## HfMoN₂ (space group P6̄m2, #187), +1.6% biaxial strain in the (10-10) plane
PBEsol results
atomic volume: 11 Å³ per atom

## InAl3O6 (space group Pm)
r2SCAN results
formation energy per atom: -2.7 eV atom⁻¹

## Ta₄RuS₈ (space group P3̄m1, #164), +3% biaxial strain in the (0001) plane, other dimensions held
LDA+SOC results
density of states within about 0.4 eV of the Fermi energy: 0.484 states/eV per atom

## RhCo₂Ni (space group P4/mmm, #123)
PET-OMat-S (machine-learned potential) results
atomic volume: 12 Å³ per atom

## Bi₂FeAlO₆ (space group R3, #146), +1.5% biaxial strain in the (0001) plane
PBE results
remark: doubtful
electron effective mass: 7.09 m0

## ordered Hf₀.₇₅Zr₀.₂₅Se₂ (space group C2/m, #12), -1% biaxial strain in the (100) plane
r2SCAN+D3(BJ) results
atomic volume: 25 Å³ per atom

## ZrNi (space group P6̄m2, #187), at 7.5 GPa
MS2 results
remark: doubtful: it includes the strain energy of another functional's geometry
enthalpy relative to the P4/nmm phase: 192.9 meV per atom

## MoNbS₄ (space group P6̄m2, #187)
r2SCAN+D3(BJ) results
formation energy per atom: -1.2 eV atom⁻¹

## ZrTa₂W₃C₆ (space group Cm, #8), +0.8% uniaxial strain along [010]
PBE results
a-axis length: 16.33 Å
b: 3.171 Å
lattice parameter c: 5.468 Å
density ρ: 13.35 g/cm3
average distance from each atom to its closest neighbor: 2.171 Å
minimum distance from C to its nearest neighbors: 2.101 Å

## hcp Mg (space group P6₃/mmc, #194), -1.6% biaxial strain in the (11-20) plane
PBEsol results
density of states within about 0.2 eV of the Fermi energy: 0.379 states/eV per atom
total energy per atom referenced to zero strain: 3.164 meV per atom
mean in-plane stress σ∥ (positive = tensile): -1.396 GPa

## SrHfO3 (space group Imma)
PBE0@PBE results
calculated lowest direct bandgap: 6.590 eV
lab value: SrHfO3 (Pnma): band gap = 6.1 eV (film, spectroscopic ellipsometry)

## HfZrGe₂Se₈ (space group C222, #21), at 4 GPa
PBEsol results
density of states within about 0.4 eV of the Fermi energy: 0.542 states/eV per atom

## rocksalt AgF (space group Fm3̄m, #225)
revPBE results
remark: doubtful
density of states within about 0.2 eV of the Fermi energy: 0.156 states/eV per atom

## PdNi₃Si₄ (space group Pm, #6), +1.5% biaxial strain in the (001) plane
PET-OMat-S (machine-learned potential) results
atomic volume: 13 Å³ per atom

## WRu4Ir (space group Amm2), -1.2% uniaxial strain along [100]
PET-OMat-S (machine-learned potential) results
total energy per atom referenced to zero strain: 3.128 meV per atom
stress along the uniaxial loading direction (positive for tension): -5.855 GPa

## GaN₅O₁₄ (space group I4̄, #82), at 3 GPa
r2SCAN+D3(BJ) results
atomic volume: 11 Å³ per atom
lab value: GaN5O14 (C2) at ambient pressure: volume = 12.78 Å³/atom (173 K, diffraction)

## ordered W₀.₅Mo₀.₅N (space group P3̄m1, #164)
PET-OMat-S (machine-learned potential) results
bulk elastic modulus: 351 GPa

## 19H-SiC (space group P3m1, #156), +2.4% biaxial strain in the (0001) plane
PBE results
a-axis length: 3.169 Å
lattice parameter c: 47.89 Å
density ρ: 3.038 g/cm3
average distance from each atom to its closest neighbor: 1.905 Å
minimum distance from Si to its nearest neighbors: 1.902 Å
longest Si bond length in the first coordination shell: 1.932 Å
lab value: unstrained SiC (phase not stated): density = 3.17 g/cm³ (293 K); unstrained SiC (α, 19-layer, P3m1): a = 3.073, c = 47.75 Å

## Zr3NbTi4Si8 (space group Pmm2), +1.6% biaxial strain in the (001) plane
PBE results
density of states within about 0.4 eV of the Fermi energy: 0.581 states/eV per atom
total energy per atom referenced to zero strain: 5.708 meV per atom
mean in-plane stress σ∥ (positive = tensile): 3.449 GPa

## ordered GaP₀.₅As₀.₅ (space group Ima2, #46)
PET-OMat-S (machine-learned potential) results
formation energy per atom: -0.4 eV atom⁻¹

## RbKNb₂O₆ (space group P4/mmm, #123), +1.6% uniaxial strain along [001], other dimensions held
PBEsol results
calculated lowest direct bandgap: 1.510 eV

## WVO₄ (space group P6̄m2, #187)
vdW-DF-C09 results
density of states within about 0.2 eV of the Fermi energy: 0.354 states/eV per atom
spin polarisation in the vicinity of the Fermi level: -51.38 %
maximum local spin moment: 0.432 μB

## SnSeTe (space group P3m1, #156), at 2 GPa
PBE+D3(BJ) results
atomic volume: 26 Å³ per atom

## CdHgSTe (space group R3m, #160), at 1 GPa
MACE-MPA-0 (machine-learned potential) results
atomic volume: 31 Å³ per atom

## Ba₂TiNbO₆ (space group P4/mmm, #123)
PBE results
density of states within about 0.2 eV of the Fermi energy: 0.225 states/eV per atom

## Ti2V2Si3Ge (space group Pmm2)
PBE results
density of states within about 0.2 eV of the Fermi energy: 0.645 states/eV per atom

## LaHf₃Bi₅ (space group P6̄2m, #189), at 1.5 GPa
PBE results
density of states within about 0.2 eV of the Fermi energy: 0.506 states/eV per atom

## WMoS₂Se₂ (space group P3̄m1, #164), +0.5% uniaxial strain along [1-100]
HSE06@PBE results
calculated band gap Eg: 0.9 eV
lab value: WMoS2Se2 (alloy, P63/mmc): optical gap = 1.74 eV (nanostructure, UV-Vis absorbance)

## WS₂ (space group R3m, #160)
GFN1-xTB (tight binding) results
calculated lowest direct bandgap: 2.160 eV
lab value: smallest direct gap = 2.06 eV (3R, 77 K, A exciton transition energy, exciton binding not added)

## CdNiO₂ (space group R3̄m, #166), +2.4% biaxial strain in the (0001) plane
PET-OMat-S (machine-learned potential) results
total energy per atom referenced to zero strain: 10.68 meV per atom
mean in-plane stress σ∥ (positive = tensile): 5.902 GPa

## Ta2NbN3 (space group P-62m), -1.5% biaxial strain in the (0001) plane
PBE results
density of states within about 0.4 eV of the Fermi energy: 0.070 states/eV per atom
total energy per atom referenced to zero strain: 12.70 meV per atom
mean in-plane stress σ∥ (positive = tensile): -12.24 GPa

## Y₂Bi₂Se₃Te₃ (space group Cm, #8)
PBE+D3(BJ) results
calculated band gap Eg: 0.9 eV